{"formula": "Cu3PSe4", "sg": "P-43m, cubic", "case": "biaxial ε∥ = -0.5%, (001) plane", "xc": "HSE06", "remark": "doubtful", "calculated energy band gap [eV]": 0.31, "experiment": "unstrained Cu3PSe4 (Pmn21): band gap = 1.35 eV (optical band gap)"}